| Compound | Space group | Case | Method | Remark | Result | measured |
|---|---|---|---|---|---|---|
| vanadyl phosphate | No. 12 | - | GGA-PBEsol | - | m_h* (harmonic average over directions) 2.224 m_e | - |
| Al3GaSb2As2 | Fmm2 | +0.8% biaxial strain in the (001) plane | GGA-PBE | - | m_h* (harmonic average over directions) 0.125 m_e; strain energy per atom 0.926 meV atom⁻¹; avg. in-plane stress (+ = tension) 0.705 GPa | - |
| BaPbZr2O6 | Amm2 | +1.5% biaxial strain in the (001) plane | GGA-PBEsol | doubtful | m_h* (harmonic average over directions) 1.408 m_e | - |
| lanthanum scandate | No. 167 | lattice parameters set to LaLuO₃ values | PW91 | - | m_h* (harmonic average over directions) 0.871 m_e | - |
| Sn₂CO₆ | No. 21 | under 6 GPa | GGA-PBE | doubtful | m_h* (harmonic average over directions) 4.787 m_e | - |
| tin monoxide | No. 36 | - | SCAN | - | m_h* (harmonic average over directions) 0.879 m_e | - |
| normal spinel cobalt gallate | - | uniaxial strain ∥ [110]: +1% | GGA-PBE | doubtful | m_h* (harmonic average over directions) 3.308 m_e | - |
| hexagonal lanthanum oxysulfide | - | (101̄0) in-plane biaxial strain of +2.4% | GGA-PBE | - | m_h* (harmonic average over directions) 1.354 m_e; strain energy per atom 11.59 meV atom⁻¹; avg. in-plane stress (+ = tension) 3.693 GPa | - |
| SnGeSiO₆ | No. 3 | - | GGA-PBEsol | doubtful | m_h* (harmonic average over directions) 2.379 m_e | - |
| rorisite (CaFCl) | No. 129 | - | GLLB-SC | doubtful | m_h* (harmonic average over directions) 1.957 m_e | - |
| Li₂TaNbO₆ | No. 5 | - | GGA-PBE | - | m_h* (harmonic average over directions) 1.570 m_e | - |
| wurtzite GaAs | P63mc | - | PBEsol+D3(BJ) | - | m_h* (harmonic average over directions) 0.094 m_e; G_Hill 42.16 GPa; polycrystalline Young's modulus (Hill) 105.7 GPa; second-order elastic constant C11 133.8 GPa; second-order elastic constant C12 47.80 GPa | GaAs (F-43m): hole mass = 0.5 m_e (averaged), shear modulus = 47 GPa (polycrystal, 298 K); GaAs (zincblende, F-43m): Young's modulus = 120.4 GPa (isotropic polycrystal average) |
| Sc₂BN₃ | No. 71 | - | GGA-PBE | doubtful: the gap is so narrow that the bands may be inverted | m_h* (harmonic average over directions) 0.355 m_e | - |
| rhombohedral lanthanum ferrite | No. 167 | under 6 GPa | GGA-PBEsol | - | m_h* (harmonic average over directions) 0.456 m_e; largest atomic spin magnetic moment 3.606 μB | LaFeO3 (Pnma) at ambient pressure: ordered moment = 4 μB (for Fe, 290 K, neutron powder diffraction) |
| SnWO₅ | No. 6 | uniaxial strain ∥ [001]: +2.4% | GGA-PBEsol | doubtful: the gap is so narrow that the bands may be inverted | m_h* (harmonic average over directions) 2.165 m_e | - |
| SnSi4Ge5 | I-4 | +1.6% uniaxial strain along [001] | DFT-LDA | - | m_h* (harmonic average over directions) 0.139 m_e; strain energy per atom 1.917 meV atom⁻¹; σ (uniaxial, tension positive) 1.778 GPa | - |
| K₂TaNbO₆ | No. 225 | - | GGA-PBEsol | doubtful | m_h* (harmonic average over directions) 1.450 m_e | - |
| ScBN₂ | No. 156 | under 5 GPa | revPBE | - | m_h* (harmonic average over directions) 0.899 m_e | - |
| ScGa2AlN4 | Pm | +2% uniaxial strain along [010] | revPBE | doubtful | m_h* (harmonic average over directions) 4.707 m_e | - |
| ZnSnO₂ | No. 99 | - | PBE+rVV10L | doubtful | m_h* (harmonic average over directions) 1.282 m_e | - |
| CaCd₂P₂ | No. 164 | under 1.5 GPa | PBE+D3 | - | m_h* (harmonic average over directions) 0.193 m_e | - |
| Ba2YNbO6 | P4/mmm | - | GGA-PBE | doubtful: the gap is so narrow that the bands may be inverted | m_h* (harmonic average over directions) 0.735 m_e | - |
| AlB₅N₆ | No. 189 | uniaxial strain ∥ [11̄00]: -1.5% | r2SCAN+D3(BJ) | - | m_h* (harmonic average over directions) 1.091 m_e; strain energy per atom 4.874 meV atom⁻¹; σ (uniaxial, tension positive) -10.77 GPa | - |
| Pb₂TiHfO₆ | No. 38 | under 1.5 GPa | GGA-PBEsol | - | m_h* (harmonic average over directions) 0.523 m_e | - |